G0W0 with spin-orbit coupling predicts that CdZn<sub>4</sub>Se<sub>5</sub> (space group I-4m2) has a computed bandgap energy of 2.32 eV. Experimentally, Cd0.2Zn0.8Se (alloy, zincblende, F-43m) has a band gap of 2.37 eV (film, 300 K, spectroscopic ellipsometry).

DD-r²SCANH with spin-orbit coupling predicts that K2Ge2O5 (space group Cc) has a computed bandgap energy of 7.12 eV.

hybrid DFT (HSE06) gives Co<sub>8</sub>Rh<sub>15</sub>ZrS<sub>32</sub> (space group Cm) a computed bandgap energy of 0.00 eV.

hybrid DFT (HSE06) gives Ag<sub>2</sub>MoO<sub>4</sub> (space group Fd-3m) a computed bandgap energy of 3.60 eV. In experiments on Ag2MoO4 (Fd-3m), the optical gap is 3.38 eV (the highest of five samples, the lowest being 3.30 eV, at an unstated temperature, by diffuse reflectance, on a powder).

hybrid DFT (HSE06) predicts that Sc<sub>11</sub>GaAl<sub>12</sub>N<sub>24</sub> (space group Pm) has a computed bandgap energy of 4.41 eV.

G0W0 with spin-orbit coupling predicts that Ru<sub>2</sub>Ge<sub>3</sub> (space group P-4c2) has a computed bandgap energy of 0.80 eV. In experiments on it, the band gap is 0.34 eV (tetragonal high-temperature phase, high-temperature phase, gap derived from resistivity, resistivity vs temperature).

hybrid DFT (HSE06) gives AgHg<sub>2</sub>InSe<sub>4</sub> (space group I-4) a computed bandgap energy of 0.36 eV.

DFT (r2SCAN) predicts that Mg<sub>4</sub>ZrN<sub>4</sub> (space group P-1) has a computed bandgap energy of 1.86 eV.

hybrid DFT (HSE06) predicts that Ag<sub>3</sub>P<sub>2</sub>O<sub>7</sub> (space group Imma) has a computed bandgap energy of 1.27 eV.

r²SCANh gives Ba<sub>7</sub>TiTa<sub>16</sub>O<sub>48</sub> (space group P-31m) a computed bandgap energy of 2.75 eV.

DD-r²SCANH with spin-orbit coupling predicts that YHO (space group R-3m) has a computed bandgap energy of 4.96 eV. Experimentally, YHO (fcc) has an optical gap of 3.6 eV (film, direct allowed transitions, approximate value).

hybrid DFT (HSE06) predicts that BaSrMgWO<sub>6</sub> (space group F-43m) has a computed bandgap energy of 4.33 eV.

hybrid DFT (HSE06) gives HgSnS3 (space group Cc) a computed bandgap energy of 2.03 eV.

hybrid DFT (HSE06) gives TlLa<sub>3</sub>O<sub>6</sub> (space group Ia-3) a computed bandgap energy of 2.39 eV.

DFT (r2SCAN) gives BiCd2SbO6 (space group R3) a computed bandgap energy of 2.57 eV.

DD-r²SCANH with spin-orbit coupling gives BaSe<sub>2</sub>S (space group P2<sub>1</sub>) a computed bandgap energy of 2.34 eV.